First-principles data

Within PBE0, GaAl<sub>6</sub>P<sub>7</sub> in #8 is found to have a computed band gap of 2.95 eV.
Within WC, arsenopyrite (iron sulfarsenide) (+4.5% shear deformation between [100] and [010]) is found to have an energy relative to the unstrained cell of 12.43 meV/atom and a shear stress of 6.224 GPa.
Within GGA-PBEsol, TiTaAlC in #164 (P-3m1 atomic arrangement with 17% mixed pairs) is found to have a volume of 13.9 Å³/atom.
Within HSE, sphalerite (zinc sulphide) ((111) in-plane biaxial strain of +2%, no out-of-plane cell relaxation) is found to have a computed smallest direct gap of 2.676 eV. Experimentally, unstrained ZnS (zincblende, F-43m) has a band gap of 3.68 eV (300 K).
cotunnite (lead(II) chloride) in #62 was studied in PET-OMat-S (machine-learned potential), where its volume equals 28.2 Å³/atom. Experimentally, it has a volume of 25.91 Å³/atom (diffraction).
ordered Ga<sub>0.75</sub>Al<sub>0.25</sub>As in #156 (-0.75% strain applied along the [0001] axis) was studied in GGA-PBEsol, where its mean transverse strain equals 0.142 %.
Within GGA-PBE, calcite-type scandium borate ((11-20) plane strained biaxially by -2%) is found to have a computed band gap of 4.15 eV.
Within PET-OMAD-S (machine-learned potential), B2 PdIn is found to have a volume of 17.1 Å³/atom.
HfV<sub>2</sub>N<sub>3</sub> in #139 was studied in GGA-PBEsol, where its computed band gap equals 0.00 eV.
Within PBE+D3(BJ), CuGa<sub>5</sub>S<sub>8</sub> in #111 is found to have a computed smallest direct gap of 1.302 eV.
Within GGA-PBEsol, copper indium telluride (CuInTe<sub>2</sub>) in #160 ((0001) plane strained biaxially by +1.6%) is found to have a lattice constant a of 4.416 Å, a lattice constant c of 21.29 Å, a density of 6.008 g/cm³, a mean distance to the nearest neighbour of 2.632 Å, a shortest distance from Te to its first shell of neighbours of 2.585 Å and a longest distance from Te to its first shell of neighbours of 2.868 Å. Experiment gives unstrained CuInTe2 (chalcopyrite, I-42d) a density of 6.1 g/cm³.
ordered In<sub>0.75</sub>Ga<sub>0.25</sub>P in #160 (-1% strain applied along the [0001] axis) was studied in GGA-PBE, where its lattice constant a equals 4.145 Å, its lattice constant c equals 40.18 Å, its density equals 4.484 g/cm³, its mean distance to the nearest neighbour equals 2.498 Å, its shortest distance from Ga to its first shell of neighbours equals 2.372 Å and its longest distance from Ga to its first shell of neighbours equals 2.492 Å.
Within SevenNet-0 (machine-learned potential), LuAP (LuAlO<sub>3</sub>) in #160 is found to have a volume of 11.4 Å³/atom.
A sheet of GeS (-0.5% biaxial strain in its plane) was studied in HSEsol, where its ionization potential equals 5.47 eV.
ZrVSi2 in Pmmm was studied in PET-MAD-S 1.6 (machine-learned potential), where its volume equals 15.5 Å³/atom.
zinc-blende aluminum nitride was studied in GGA-PBE, where its volume equals 10.6 Å³/atom. In the lab, AlN (P63mc) shows a volume of 10.43 Å³/atom (diffraction).